Simulation summary

According to r2SCAN+U, ULiNaF$_8$ [I$\bar{4}$, No. 82] has an average volume per atom of 13.2 Å3/atom.

According to HSE06, WBaO$_4$ [P4/nbm, No. 125] has an average volume per atom of 17.0 Å3/atom.

According to r²SCAN, HgAg$_2$O$_2$ [P4$_3$2$_1$2, No. 96] has an average volume per atom of 16.2 Å3/atom. Measurements on it find a volume of 16.05 Å³/atom (diffraction).

At the PBE level, TlSrF4 [P4/mmm] shows an average volume per atom of 16.8 Å3/atom.